Computed values

1. tetragonal Sc2 Sn1 in No. 139: PET-OMat-S (machine-learned potential) (remark: doubtful: it relaxed to a cell whose proportions differ from the given one's by over 8%; without LO-TO splitting) highest phonon wavenumber at q = 0 (without LO–TO splitting) 221 cm^-1
2. TaAgInSn in Pmmm: PET-OMAD-S (machine-learned potential) (remark: without LO-TO splitting) highest phonon wavenumber at q = 0 (without LO–TO splitting) 186 cm^-1
3. hexagonal C2 Ga1 Ge1 W4 in No. 187: PET-OMat-S (machine-learned potential) (remark: without LO-TO splitting) highest phonon wavenumber at q = 0 (without LO–TO splitting) 585 cm^-1
4. Cd3SSeTe in Imm2, on the lattice of Hg3SSeTe: DFT (PBEsol) (remark: without LO-TO splitting) highest phonon wavenumber at q = 0 (without LO–TO splitting) 236 cm^-1
5. rhombohedral Cu1 Pt1 Sr1 Zn1 in No. 160: DFT (PBEsol) (remark: without LO-TO splitting) highest phonon wavenumber at q = 0 (without LO–TO splitting) 227 cm^-1
6. ScGaAl2N4 in Pmm2, +1% biaxial strain in the (001) plane: DFT (PBEsol) (remark: without LO-TO splitting) highest phonon wavenumber at q = 0 (without LO–TO splitting) 695 cm^-1
7. monoclinic C3 In2 N6 in No. 12, under uniaxial strain of +1.5% in the [100] direction: DFT (PBEsol) (remark: without LO-TO splitting) highest phonon wavenumber at q = 0 (without LO–TO splitting) 2093 cm^-1
8. CoNi2InSb in P3m1: PET-OMat-S (machine-learned potential) (remark: without LO-TO splitting) highest phonon wavenumber at q = 0 (without LO–TO splitting) 284 cm^-1
9. cubic Cu1 Ni1 in No. 221, with the lattice vectors of PdCu: EAM (force field) (remark: without LO-TO splitting) highest phonon wavenumber at q = 0 (without LO–TO splitting) 192 cm^-1
10. tetragonal Ca5 O1 Se4 in No. 119, with the lattice vectors of Cd5OSe4: MACE-MPA-0+D3(BJ) (machine-learned potential) (remark: without LO-TO splitting) highest phonon wavenumber at q = 0 (without LO–TO splitting) 530 cm^-1
11. trigonal As2 Ni2 Ta1 in No. 164: PET-OMat-S (machine-learned potential) (remark: without LO-TO splitting) highest phonon wavenumber at q = 0 (without LO–TO splitting) 307 cm^-1
12. tetragonal Cu1 Ge2 Mn1 Y1 in No. 119, under uniaxial strain of +1.5% in the [110] direction, other dimensions fixed: MACE-MPA-0 (machine-learned potential) (remark: without LO-TO splitting) highest phonon wavenumber at q = 0 (without LO–TO splitting) 219 cm^-1
13. monoclinic ordered Cs0.5Rb0.5BiS2 in No. 5, under +3.6% shear between [100] and [010]: PET-OMat-S (machine-learned potential) (remark: without LO-TO splitting) highest phonon wavenumber at q = 0 (without LO–TO splitting) 298 cm^-1
14. Al2NP in Pmn21: PET-MAD-S 1.6 (machine-learned potential) (remark: without LO-TO splitting) highest phonon wavenumber at q = 0 (without LO–TO splitting) 635 cm^-1
15. monoclinic Ba3 Cl2 I1 P3 Sr3 in No. 8, -2.4% (001) biaxial strain: PET-OMat-S (machine-learned potential) (remark: without LO-TO splitting) highest phonon wavenumber at q = 0 (without LO–TO splitting) 250 cm^-1
16. SrMgSb in I4/mmm, at 8 GPa: SevenNet-0+D3(BJ) (machine-learned potential) (remark: without LO-TO splitting) highest phonon wavenumber at q = 0 (without LO–TO splitting) 237 cm^-1
17. monoclinic Al1 La1 Te2 in No. 6, under uniaxial strain of -1.2% in the [001] direction: DFT (PBEsol) (remark: without LO-TO splitting) highest phonon wavenumber at q = 0 (without LO–TO splitting) 283 cm^-1
18. trigonal ordered AlP0.75Sb0.25 in No. 156, with the lattice vectors of Ga4P3Sb: MACE-MPA-0 (machine-learned potential) (remark: without LO-TO splitting) highest phonon wavenumber at q = 0 (without LO–TO splitting) 434 cm^-1
19. cubic Al1 Mg2 O6 Ta1 in No. 225: DFT (PBEsol) (remark: without LO-TO splitting) highest phonon wavenumber at q = 0 (without LO–TO splitting) 957 cm^-1
20. rhombohedral Mo4 Se3 in No. 166, with the lattice vectors of Bi4Se3: rVV10 (remark: without LO-TO splitting) highest phonon wavenumber at q = 0 (without LO–TO splitting) 162 cm^-1
21. Mg4SSeTe2 in P3m1: DFT (PBEsol) (remark: without LO-TO splitting) highest phonon wavenumber at q = 0 (without LO–TO splitting) 359 cm^-1
22. rhombohedral H2 I1 Lu1 in No. 166: MACE-MPA-0+D3(BJ) (machine-learned potential) (remark: without LO-TO splitting) highest phonon wavenumber at q = 0 (without LO–TO splitting) 1180 cm^-1
23. rhombohedral Cl2 Mg2 S1 in No. 166: rev-vdW-DF2 (remark: without LO-TO splitting) highest phonon wavenumber at q = 0 (without LO–TO splitting) 377 cm^-1
24. BeZn3O4 in I-42m, at 7.5 GPa: SevenNet-0 (machine-learned potential) (remark: without LO-TO splitting) highest phonon wavenumber at q = 0 (without LO–TO splitting) 695 cm^-1
25. D022 VAl3 in I4/mmm, +6.75% shear strain between [100] and [001]: DFT (r2SCAN) (remark: without LO-TO splitting) highest phonon wavenumber at q = 0 (without LO–TO splitting) 406 cm^-1
26. orthorhombic Bi1 Pt1 Te1 in No. 31, under uniaxial strain of +2.4% in the [001] direction, other dimensions fixed: PET-OMAD-S (machine-learned potential) (remark: without LO-TO splitting) highest phonon wavenumber at q = 0 (without LO–TO splitting) 152 cm^-1
27. tetragonal Mo1 Ni4 in No. 87, +1.5% (001) biaxial strain: SevenNet-0 (machine-learned potential) (remark: without LO-TO splitting) highest phonon wavenumber at q = 0 (without LO–TO splitting) 242 cm^-1
28. orthorhombic Rh2 Ti1 in No. 65, +0.5% (001) biaxial strain: DFT (PBEsol) (remark: without LO-TO splitting) highest phonon wavenumber at q = 0 (without LO–TO splitting) 277 cm^-1
29. cubic Bi1 Pd4 Sn1 in No. 216: WC (remark: without LO-TO splitting) highest phonon wavenumber at q = 0 (without LO–TO splitting) 283 cm^-1
30. hexagonal Pt1 Zn3 in No. 187: DFT (PBEsol) (remark: without LO-TO splitting) highest phonon wavenumber at q = 0 (without LO–TO splitting) 223 cm^-1
31. 4H-SiC in No. 186, under +3% shear between [0001] and [1-100]: DFT (PBEsol) (remark: without LO-TO splitting) highest phonon wavenumber at q = 0 (without LO–TO splitting) 908 cm^-1; vs measured: unstrained SiC (3-layer polytype, F-43m): highest zone-centre phonon 795 cm⁻¹ (Raman)
32. trigonal Al5 In1 Sb6 in No. 156: DFT (PBEsol) (remark: without LO-TO splitting) highest phonon wavenumber at q = 0 (without LO–TO splitting) 323 cm^-1